- C₆H₆N₂O₂Te (space group P1̄): r²SCAN+rVV10 electron band mass 2.04 m_0
- VB₂ (space group R3̄m): r²SCAN mean atomic volume 8.3 Å3/atom [measured: VB2 (P6/mmm): volume 7.93 Å³/atom (295 K, diffraction)]
- RbIBr₂ (space group R3̄m), uniaxially strained by +2.4% along [0001]: MS1 electron band mass 0.84 m_0
- AgNaVF₆ (space group F4̄3m): GGA-PBEsol maximum local spin moment 0.781 μB
- NiVO₄ (space group Imma), biaxial ε∥ = -1.2%, (001) plane: CHGNet 0.3.0 (machine-learned potential) mean atomic volume 10.1 Å3/atom
- TiTa₂Fe₃ (space group P4/mmm): r²SCAN (remark: doubtful) mean atomic volume 14.0 Å3/atom
- MgHf₂Pt₄Zn (space group R3̄m), uniaxially strained by -1.2% along [0001]: OFR2 density of electronic states g(E) within roughly 0.2 eV on either side of the Fermi level 0.478 states/eV per atom
- MgTaCu4 (space group F-43m): rSCAN calculated band gap Eg 0.00 eV
- V2PtAuNi8 (space group P-4m2): MVS density of electronic states g(E) within roughly 0.4 eV on either side of the Fermi level 0.976 states/eV per atom
- Cd₇ZnSeTe₇ (space group R3m), (0001) in-plane biaxial strain of +2%, no out-of-plane cell relaxation: r²SCAN mean nearest-neighbour distance 2.803 angstrom, distance from zinc to the closest atom in its first coordination shell 2.670 angstrom, longest Zn–X distance (X = first-shell neighbor) 2.790 angstrom
- Ba₅SrTi₄O₁₄ (space group Amm2), uniaxially strained by +0.5% along [001]: GGA-PBEsol mean atomic volume 13.9 Å3/atom
- CaZrSiGeO₇ (space group P1), biaxial ε∥ = -1.6%, (001) plane: HSE06 calculated band gap Eg 6.52 eV
- Fe5IrSi2 (space group P-4m2): SevenNet-l3i5 (machine-learned potential) (remark: without LO-TO splitting) maximum zone-center phonon frequency (no LO-TO splitting) 375 cm⁻¹
- CuAgSbO₃ (space group Pc): HSE06 electron band mass 1.99 m_0
- C₄H₆O₂ (space group Fdd2), under 2 GPa: rVV10 calculated smallest valence-to-conduction band gap at the same k-point 4.691 eV
- ordered W₀.₇₅Mo₀.₂₅O₃ (space group I4mm), uniaxially strained by -2.4% along [100]: r²SCAN strong-absorption onset (α = 10 μm⁻¹) 2.153 eV, reflectance at 589 nm 23.63 %, real refractive index (589 nm) 2.809, real refractive index (193 nm) 1.497, optical extinction coefficient at a wavelength of 193 nm 0.922